DFT results

Compound  Symmetry  System  expt.  Method  Remark  Result
Y3InO (yttrium indium oxide)  Pm-3m  (100) slab  -  r²SCAN  on the Y2O side of (100), next to Y  r2SCAN NH3* dissociation barrier 0.57 eV; E_ads(dissociated NH3, adjacent fragments, r2SCAN) -2.94 eV; r²SCAN transition state energy for dissociative chemisorption of NH3 -0.325 eV
Zn-Ga-Pb-Bi compound ZnGaPbBi3  Imm2  -  -  r2SCAN+rVV10  -  ΔH_f 0.12 eV per atom
InGa2N3 (indium gallium nitride)  Cmc21  neutral vacant nitrogen site (Va_N)  -  r²SCAN  -  change in net magnetic moment per vacancy 0.00 μB
Ag16 Mo1 Se8 Sn7 Te16  Pm  without spin polarization  -  r2SCAN+rVV10  -  average volume per atom 30.7 Å3/atom
Zr15TiO32  P1  (101) surface  -  r²SCAN  -  surface formation energy 1.40 J/m2
SnGe3 (tin germanide)  P-4m2  V in dilute solid solution  -  GGA-PBEsol  -  dissolution energy of vanadium 1.95 eV; enthalpy of solution of V at saturation 2.75 eV; volume change per V solute atom -1.8 Å³
Hf2TaC2 (hafnium tantalum carbide)  C2/c  selenium interstitial defect (Se_i)  -  r²SCAN  -  Se–host binding energy for a single guest atom 0.19 eV; V(host + one Se atom) − V(host) 15.7 Å³; net spin moment change of the simulation cell after inserting one selenium atom 0.00 μB
Hf1 S1 Se2  P21/m  -  -  HSE06+D3  -  calculated E_g^dir 1.08 eV; calculated band gap including spin-orbit coupling 0.86 eV; theoretical density 7.25 g cm⁻³; energy above the lowest-energy combination of other phases -24 meV per atom
Pd3Au13  Amm2  -  -  r²SCAN  -  magnetic moment per atom 0.00 Bohr magnetons per atom
SrCu5P3 (strontium copper phosphide)  Cmcm  -  -  r²SCAN  -  calculated energy gap 0.00 eV
ZrSe2 (zirconium selenide)  P-3m1  vanadium on the zirconium site  -  the study of a defect in HSE06 (with r2SCAN+rVV10's lattice and size correction)  -  defect acceptor charge transition level (CTL) relative to E_V from the HSE06 hybrid functional 0.01 eV; HSE06 depth of the defect's deepest level from the nearer band edge 0.01 eV
CaWO4 (calcium tungsten oxide)  I41/a  -  -  G0W0 with the Bethe-Salpeter equation (from r2SCAN)  -  calculated optical band gap (G0W0-BSE) 5.18 eV; lowest G₀W₀-BSE excitation energy at Q = 0 5.18 eV; calculated binding energy of the exciton associated with the optical gap 1.56 eV
LiTi4N5 (lithium titanium nitride)  I4/m  -  -  r²SCAN  -  minimum plasma frequency over all directions 4.01 eV; largest principal plasma frequency 5.76 eV; ω_p (E ∥ a) 4.01 eV; plasma energy along the b direction 4.01 eV; c-axis plasma energy ħω_p 5.76 eV; v_F (rms) 5.42 10⁵ m/s
Li3Ni5O10 (lithium nickel oxide)  P1  -  -  r2SCAN+U+rVV10  -  largest atom-resolved magnetic moment 1.65 μB; saturation magnetic polarisation J_s 0.00 T; energy gain of the FM state over the most stable alternative spin configuration -3 meV per magnetic atom
MgBe2Te3 (magnesium beryllium telluride)  Cc  -  -  HSE  -  calculated E_g^dir 3.09 eV; calculated band gap including spin-orbit coupling 2.46 eV
TlY17Ir6O36 (thallium yttrium iridium oxide)  P1  -  -  r²SCAN  -  ΔH_f -2.92 eV per atom
rocksalt SrO  Fm-3m  -  volume 17.01 Å³/atom (diffraction)  HSE  -  average volume per atom 17.1 Å3/atom
F1 Pr1 S1  P4/nmm  hydrogen interstitial defect (H_i)  -  the study of a defect (r2SCAN+rVV10, against HSE06's band edges)  -  energy of formation of the defect with the Fermi energy at the gap centre, in the growth limit that favours it 1.12 eV
NASICON Nb2(PO4)3  -  face: (1 0 4)  -  a learned potential, on slabs that it relaxed and DFT didn't  -  average surface energy of the equilibrium crystal shape from slabs relaxed with a machine-learned potential rather than DFT 0.90 J/m2; area fraction of the dominant facet family in the Wulff shape (MLIP-relaxed slabs, no DFT relaxation) 38 %; Wulff shape flatness (MLIP-relaxed slabs, no DFT relaxation) 1.105; equilibrium morphology elongation (slabs optimised with an ML potential, not with DFT) 1; sphericity of the equilibrium crystal shape from slabs relaxed with a machine-learning potential rather than DFT 0.94; {104} contribution to the surface area of the equilibrium crystal shape (ECS), from slabs optimized with an ML potential rather than DFT 10 %
Pb5Bi3  Amm2  -  -  r2SCAN+rVV10  -  magnetic moment per atom 0.00 Bohr magnetons per atom
Ca2CoMoO6 (calcium cobalt molybdenum oxide)  C2/m  -  -  r2SCAN+U  -  largest atom-resolved magnetic moment 2.59 μB; saturation magnetic polarisation J_s 0.00 T; energy gain of the FM state over the most stable alternative spin configuration -13 meV per magnetic atom
InTaSe2 (indium tantalum selenide)  P-6m2  (0001) slab  -  r²SCAN  -  meta-GGA (r2SCAN) adsorption energy for *O 0.342 eV; r2SCAN E_ad(OOH) 3.48 eV; difference in adsorption energy (O minus OOH) at the r2SCAN level -3.14 eV
Hf-Co-Ga compound Hf3Co8Ga  R3m  (0001) slab  -  r²SCAN  -  surface formation energy 2.06 J/m2
Ta2Cr2C3  R-3m  no spin  -  r²SCAN  -  calculated energy gap 0.00 eV
Y-Co-In compound Y2Co2In  Immm  -  -  r²SCAN  -  mean energy for a set of vacant lattice sites 1.83 eV
Ba24 O48 Re1 Ta1 W6  Fm-3m  without spin polarization  -  HSE  -  calculated energy gap 3.62 eV
4H-SrMnO3  P63/mmc  -  -  r2SCAN+U  -  ΔH_f -2.55 eV per atom
Y2Ni21B6 (yttrium nickel boride)  Fm-3m  (110) slab  -  r²SCAN  -  surface formation energy 2.34 J/m2
Sb1 Sc1 Te3  R3m  -  -  r2SCAN+rVV10  -  K_0 33 GPa
Al1 O48 Rh7 Sr16 Ta8  I4/m  -  -  r2SCANh  -  ΔH_f -2.85 eV per atom
(010) Ag8 Bi7 Cl40 K8 Rh1 surface  P-1  -  -  r²SCAN  -  surface formation energy 0.19 J/m2
Nb-Pd-Pt compound NbPd4Pt4  I4/mmm  fluorine interstitial defect (F_i)  -  MS2  -  F–host binding energy for a single guest atom -1.89 eV; V(host + one F atom) − V(host) 15.0 Å³; net spin moment change of the simulation cell after inserting one fluorine atom 0.00 μB